DFT results

Cl3 Rh1 Te6 (space group R-3c, #167) | r2SCAN+D4 | average electron effective mass 1.11 m_e
K2 O6 Ti1 W1 (space group Fm-3m, #225) | the Bethe-Salpeter equation (on r2SCAN's bands) | S<sub>1</sub> exciton binding energy (BSE) 0.285 eV | singlet–triplet energy gap ΔE<sub>ST</sub> 24.8 meV
K<sub>2</sub>Se<sub>5</sub> (dipotassium pentaselenide) (space group Cmcm, #63) | r2SCAN+rVV10 | lowest optic-mode frequency ω<sub>opt</sub>,min 36 1/cm | frequency of the highest optical mode at the Γ point (LO–TO splitting included) 258 1/cm | frequency of K vibrating in phase with its periodic images 112 1/cm
In1 La1 O2 (space group P-3m1, #164) | DFT (r2SCAN) | mean atomic volume 24 Å³ per atom
Co1 K1 Ni2 O6 (space group Cmcm, #63) | r2SCAN+U | total magnetic moment per atom 0.0 μ_B/atom
Cl3 Cs2 F12 Rb1 (space group C2/m, #12) | hybrid DFT (HSE06) | mass per unit volume 3.19 g/cm³ | energy relative to the most stable decomposition products 21 meV/atom
Sc1 Sn3 (space group Cmcm, #63) | DFT (r2SCAN) | solar absorptance of a flat surface 31 % | plasmonic FOM (−Re ε/Im ε) at 633 nm 0.41 | optical reflectivity at a wavelength of 633 nm 69 % | luminous transmittance in daylight (10 nm film) 17 % | variation of reflectance R with polarisation at 633 nm 2 points | intermediate principal plasma energy normalized to the largest 1
Li2 Mn1 N2 (space group P-3m1, #164) | DFT (r2SCAN) | mass per unit volume 3.89 g/cm³
Br6 Ca2 Pb4 Se3 (space group P-3m1, #164) | r2SCAN+rVV10 | minimum interband spacing to the next-higher band over near-edge electron states 0.66 eV | minimum VB1–VB2 splitting over states near the VBM 0.48 eV | average in-plane electron effective mass 0.21 m_e
Hg1 Pt3 Tl2 (space group P6/mmm, #191) | DFT (r2SCAN) | E<sub>f</sub> -0.1 eV per atom
CaZnP2 (space group R-3m) | DFT (r2SCAN) | total magnetic moment per atom 0.0 μ_B/atom
As1 Ga3 Sb2 (space group Cmc2<sub>1</sub>, #36) | r2SCAN+rVV10 | average electron effective mass 0.13 m_e
CsNbB2O6 (space group Pmn21) | DFT (r2SCAN) | mean atomic volume 15 Å³ per atom [expt.: volume 14.58 Å³/atom (diffraction)]
BS (boron monosulfide) (space group I4/m, #87) | hybrid DFT (HSE06) | calculated VBM–CBM gap 2.9 eV [expt.: BS (rhombohedral layered r-BS, R-3m): band gap 3.1 eV (powder, 300 K, UV-visible absorption spectroscopy)]
BaTeO3 (space group R3m) | r2SCAN+rVV10 | electron effective mass for density of states calculations 1.51 m_e | effective electron mass m<sub>n</sub>* in the direction of lowest mass 0.44 m_e | effective electron mass m<sub>n</sub>* in the direction of largest mass 0.79 m_e | interband spacing to the next-higher band at the electron band edge 0.00 eV | hole density-of-states effective mass 3.22 m_e | effective hole mass m<sub>h</sub>* along the direction of smallest mass 0.77 m_e
Ir1 Li2 Lu1 (space group F-43m, #216) | DFT (r2SCAN) | total magnetic moment per atom 0.0 μ_B/atom
Ba1 Cu2 Sr1 (space group R3m, #160) | phonons alone in r2SCAN, at 300 K | electron mean free path λ at 300 K (r2SCAN) 14.1 nm
Pt3Tl2Pb (space group P6/mmm) | DFT (r2SCAN) | total magnetic moment per atom 0.0 μ_B/atom
L12 Pt3Pb (space group Pm-3m) | DFT (PBEsol) | logarithmically averaged phonon energy ħω_log including SOC 7.2 meV | λ × mean-squared phonon energy with spin-orbit interaction 16 meV²
Na1 Sb1 Te2 (space group R-3m, #166) | optB86b-vdW | total magnetic moment per atom 0.0 μ_B/atom
Ca2 O6 Si1 Ti1 (space group P2<sub>1</sub>/c, #14) | DFT (r2SCAN) | wavenumber of the most intense Raman band in the region above 50 cm⁻¹ 867 1/cm | scattering efficiency S of the strongest band at Raman shifts above 50 cm⁻¹ 307.0 10⁻⁹ per cm and steradian | total Raman efficiency S<sub>tot</sub> for shifts above 50 cm⁻¹ without LO lines 825.9 10⁻⁹ per cm and steradian | area of the most intense Raman band as a percentage of the total spectral area 37 % | maximum zone-center phonon frequency without the nonanalytic correction 867 1/cm
BaAuSi (space group P63/mmc) | r2SCAN+rVV10, from the Fermi surface | mean free-carrier plasma frequency ω<sub>pl</sub> 4.64 eV
beta-InSe (space group P63/mmc) | r2SCAN+rVV10 | mass per unit volume 5.44 g/cm³ | energy relative to the most stable decomposition products -41 meV/atom | cohesion energy 3.33 eV per atom [expt.: density 5.55 g/cm³ (hexagonal)]
Lu1 Os2 Si2 (space group I4/mmm, #139) | DFT (r2SCAN) | calculated VBM–CBM gap 0.0 eV
Be1 La1 Si1 (space group P-6m2, #187) | linear response in PBEsol | λ 0.76
H8 Lu1 Nb3 (space group Pm-3m, #221) | PBEsol with the coupling to phonons | Sommerfeld constant γ 14.84 mJ/(mol K²)
C2 Zr3 (space group Fddd, #70) | a learned potential, quasi-harmonic to first order, on a structure that the potential relaxed and DFT didn't | MLIP-predicted CLTE at T = 300 K, averaged over the three axes 4.8 ppm/K | mean linear thermal expansion coefficient from 300 to 1000 K predicted by a machine-learning potential 5.7 ppm/K | mean Grüneisen constant at 300 K using a machine-learned force field 1.15 | (∂P/∂T)_V at 300 K from a machine-learned interatomic potential 2.42 MPa/K | linear thermal expansion coefficient along the a axis at 300 K from a machine-learning potential 4.7 ppm/K | b-axis CTE at 300 K (ML potential) 4.8 ppm/K
In1 Se4 Ta2 (space group Imm2, #44) | r2SCAN+rVV10 | hyperbolic bandwidth 0.29 eV | chroma 9 | L* value 64 | CIELAB red–green component 2 | b* component in CIE L*a*b* color space -8 | smallest principal plasma frequency ħω_p 0.45 eV
BiTeBr (bismuth tellurium bromide) (space group P3m1, #156) | r2SCAN, static, by perturbation theory | maximum co-polarised NLO coefficient d in the static limit 36.73 pm/V | static Kurtz–Perry effective NLO coefficient d<sub>KP</sub> 28.60 pm/V
SbOCl (antimony(III) oxychloride) (space group Pnma, #62) | hybrid DFT (HSE06) | calculated VBM–CBM gap 3.8 eV
As1 Bi1 Cd2 O6 (space group Cmc2<sub>1</sub>, #36) | DFT (r2SCAN) (remark: without LO-TO splitting) | highest phonon wavenumber at q = 0 (without LO–TO splitting) 823 1/cm
Cl1 Mg1 O2 Sb1 (space group P2<sub>1</sub>/m, #11) | the Bethe-Salpeter equation (on r2SCAN's bands) | total oscillator strength of the first bright excitonic transition 1.49 per nm³ | singlet–triplet energy gap ΔE<sub>ST</sub> 433.0 meV | oscillator strength of the first bright exciton along its strongest polarization direction 4.5 per nm³ | S<sub>1</sub> exciton binding energy (BSE) 0.587 eV | first bright exciton energy above S<sub>1</sub> 22 meV